DFT results

DFT (r2SCAN) gives TaFeSb (P63mc) a magnetic moment per atom of 0.00 μ_B/atom. DFT (PBE) predicts that rhombohedral InPb2Te (R-3m) has a mass per unit volume of 8.17 g cm⁻³, a formation energy ΔEcp relative to the most competing phases of 172 meV atom⁻¹, an E_coh of 2.69 eV per atom and an electronic density of states at the Fermi level N(EF) of 0.49 per eV per atom. rev-vdW-DF2 predicts that rhombohedral GaBr3Cl6 (R32) has a ΔEf of -0.46 eV per atom. r²SCAN+rVV10 predicts that tetragonal ThCl4 (I41/a) has a volume of 26.4 Å³ per atom. Experiment gives ThCl4 (I41/amd) a volume of 26.98 Å³/atom (diffraction). DFT (PBEsol) gives monoclinic VP2 (C2/m) a PBEsol orientation-averaged coefficient of linear thermal expansion α at room temperature in the full quasiharmonic approximation of 6.8 ppm/°C and a fraction of the positive thermal expansion canceled by negative-Grüneisen modes at room temperature (PBEsol) of 0.0 %. hybrid DFT (HSE06) gives orthorhombic Ga3PTe3 (C2221) a volume of 27.7 Å³ per atom. DFT (r2SCAN) predicts that tetragonal AgHg2AlS4 (I-42m) has a mass per unit volume of 5.85 g cm⁻³ and a formation energy ΔEcp relative to the most competing phases of 17 meV atom⁻¹. DFT (r2SCAN) gives KTaO3 (Fd-3m) a ΔEf of -2.88 eV per atom. As measured, KTaO3 (perovskite, Pm-3m) has a formation enthalpy of -1408 kJ/mol (powder, calorimetry). r²SCAN+rVV10, from the Fermi surface gives Sr7Tl6Br2 (Fm-3m) a mean free-carrier plasma frequency ωpl of 2.11 eV. derived from HSE06 and from r²SCAN's bands fitted to HSE06's (with spin-orbit coupling) predicts that cubic Cs2LiBiBr6 (Fm-3m) (temperature: 300, bands: hse06, carriers: holes, doping: 19) has a computed band-gap energy (incl. SOC) of 2.74 eV. hybrid DFT (HSE06) gives trigonal CuZn4PS3 (P3m1) a magnetic moment per atom of 0.00 μ_B/atom. DFT (r2SCAN) predicts that cubic TiCuHg2 (F-43m) has a largest local moment of 0.91 Bohr magnetons, a spontaneous magnetization of 0.00 T, a magnitude of the spin polarisation P at the Fermi energy of 0.0 % and a FM stabilisation energy against the most favourable competing order of -40 meV per magnetic atom. vdW-DF-cx predicts that trigonal Mg2SnCl6 (P-31m) has a volume of 25.6 Å³ per atom. DFT (PBE) gives orthorhombic Co2Ir (Pnma) a mass per unit volume of 14.11 g cm⁻³, a formation energy ΔEcp relative to the most competing phases of 18 meV atom⁻¹, an E_coh of 5.77 eV per atom and an electronic density of states at the Fermi level N(EF) of 1.33 per eV per atom. hybrid DFT (HSE06) gives PbO (Fm-3m) a mass per unit volume of 10.49 g cm⁻³ and a formation energy ΔEcp relative to the most competing phases of 298 meV atom⁻¹. Experimentally, PbO (litharge (tetragonal), P4/nmm) has a density of 9.35 g/cm³. DFT (r2SCAN) predicts that orthorhombic AgMoO2(AsO4) (P212121) has a computed Kane energy EP of the lowest direct interband transition of 0.01 eV. r²SCAN, for the best-conducting or the mean polarisation predicts that HgNbS2 (P-6m2) (wavelength: 633, thickness: 10) has a lowest plasmon excitation energy (polarization-averaged or polarized along the best-conducting direction) of 1.40 eV. DFT (r2SCAN) predicts that Cu4Zr3Te8 (P3m1) has a computed Eg of 0.00 eV. r²SCAN, of the electrons alone, at long wavelengths predicts that Te2SeO7 (Pmn21) has a refractive index anisotropy (Δn) of 0.023 and a refractive index n of 1.993. DFT (r2SCAN) gives orthorhombic ZrO2 (Pbcm) a ΔEf of -3.68 eV per atom. When ZrO2 (α, monoclinic, P21/c) is measured, the formation enthalpy is -3.8022 eV/atom (single crystal, 298.15 K). DFT (r2SCAN) predicts that orthorhombic Y2S3 (Pnma) has a volume of 21.6 Å³ per atom. In the lab, Y2S3 (P21/m) shows a volume of 23.57 Å³/atom (293 K, diffraction). DFT (r2SCAN) predicts that NaCu2S2 (P-3m1) has a ΔEf of -0.64 eV per atom. DFT (r2SCAN) gives tetragonal CaAu2O4 (I41/a) a magnetic moment per atom of 0.00 μ_B/atom. r²SCAN+rVV10 gives hexagonal Ba3ReN3 (P63/m) a maximum directional plasma frequency ωp,max of 1.58 eV and a largest minus smallest principal plasma frequency of 0.31 eV. PBEsol, Reuss's bound at 300 K gives orthorhombic Na3TbCd2Pb2 (Fmm2) a bulk modulus in the Reuss approximation at room temperature calculated with the PBEsol functional of 31.8 GPa. r²SCAN, averaged at 300 K predicts that La2MgSnO6 (R-3) has a mean hole effective mass mh* of 2.05 m_e. hybrid DFT (HSE06) predicts that perovskite SrHfS3 (Pnma) has a computed smallest valence-to-conduction band separation at the same k-point of 1.51 eV. derived from perturbation theory for the dielectric response (r²SCAN) gives cubic RbSbTe2 (Fd-3m) a largest principal refractive index of 3.44 and a ⟨Z*⟩(Sb) of 5.36 e. r²SCAN+rVV10 gives tetragonal InS (P4122) a mass per unit volume of 5.42 g cm⁻³, a formation energy ΔEcp relative to the most competing phases of 16 meV atom⁻¹ and an E_coh of 3.55 eV per atom. In the lab, InS (Pnnm) shows a density of 5.18 g/cm³. r²SCAN+rVV10 predicts that orthorhombic InSeCl (Pmmn) has a volume of 25.8 Å³ per atom. DFT (r2SCAN) gives orthorhombic Na2TeO4 (Imma) a ΔEf of -1.49 eV per atom. Experiment gives Na2TeO4 (phase not stated) a formation enthalpy of -1309 kJ/mol. r²SCAN+U predicts that elpasolite-type K2LiFeF6 (Fm-3m) has a computed Eg of 3.93 eV.